Computed values

When AsS2 [P63/mmc] is calculated with HSEsol (remark: doubtful: it includes the strain energy of another functional's geometry), the energy per atom referenced to the P21 structure is 527.9 meV/atom.
When In [I4/mmm] is calculated with DFT (PBEsol), the atomic volume is 25.5 Å³/atom. In the lab, it shows a volume of 26.02 Å³/atom (diffraction).
When ordered SrMn2Si1.5Ge0.5 [Amm2] is calculated with BEEF-vdW, the N(E) within ~0.2 eV of E_F is 0.541 states/eV per atom, the degree of spin polarisation around E_F is -29.40 % and the maximum spin magnetic moment on a single atom is 2.107 μ_B.
We ran DFT-LDA on C6H5N3OS [P21] (external pressure of 6 GPa) (remark: doubtful) and found that its electron effective mass m* is 5.83 m₀.
We ran HSE06 hybrid DFT on Sc2CoIn8 [P4/mmm] and found that its atomic volume is 21.5 Å³/atom.
When alpha-ruthenocene (C10H10Ru) (+3% [100]/[001] shear strain) is calculated with rVV10, the directional harmonic mean hole mass ⟨1/m_h*⟩⁻¹ is 4.543 m₀, the strain energy is 0.258 meV/atom and the shear stress is 0.309 GPa.
When Ba2YAgO4 [P4/mmm] (at 10 GPa) is calculated with HSEsol, the calculated minimum direct band gap is 2.913 eV.
We ran RPA@r2SCAN on BiSbSe2Te [P3m1] and found that its E_f is -0.28 eV/atom.